Calculated properties

* Al2PSb (R3m), (11-20) surface, 6.2 Å film: r2SCAN+D3(BJ) calculated smallest direct gap 0.335 eV
* cesium chloride, thin film exposing the (110) face, roughly 14 angstroms thick: r2SCAN+D4 calculated smallest direct gap 5.181 eV
* sinoite (disilicon dinitride oxide), (110) facet, 9.4 Å slab: PBE0@PBE calculated smallest direct gap 6.136 eV
* bismuth telluroiodide (P63mc): PBE0@PBE calculated smallest direct gap 2.297 eV [expt.: BiTeI (P-3m1): band gap 0.38 eV]
* α-cristobalite-like CO2 (P41212), (001) surface, 7.0 Å film: PBEsol calculated smallest direct gap 5.534 eV
* wurtzite zinc selenide (10-10), 13.8 Å slab: HSE06@PBE calculated smallest direct gap 2.645 eV [expt.: bulk ZnSe (hexagonal, P63mc): band gap 2.79 eV]
* FeOCl-type zirconium nitride bromide, nanosheet, number of layers: 2: HSE06@PBE calculated smallest direct gap 3.125 eV
* Mg1 S1 Se1 Zn1 (11-20) (P3m1), 10.1 Å slab: PBEsol+D3(BJ) calculated smallest direct gap 2.358 eV
* In1 N3 Sc1 Y1, thin film exposing the (010) face, film thickness ~7 Å, plane indexed on the ordered lattice, Al replacing the outermost Y atoms: HSE06 calculated smallest direct gap 1.859 eV
* cubic rubidium selenide: HSE06@PBE calculated smallest direct gap 3.076 eV
* lithium arsenide (11-20) (P6/mmm), 6.8 Å slab: PBE+D3(BJ) calculated smallest direct gap 0.870 eV
* ordered GaTe0.5Se0.5 (P3m1): HSE06@PBE calculated smallest direct gap 0.774 eV [expt.: GaTe0.5Se0.5 (alloy, monoclinic, C2/m): band gap 1.8 eV (nanostructure, photoluminescence)]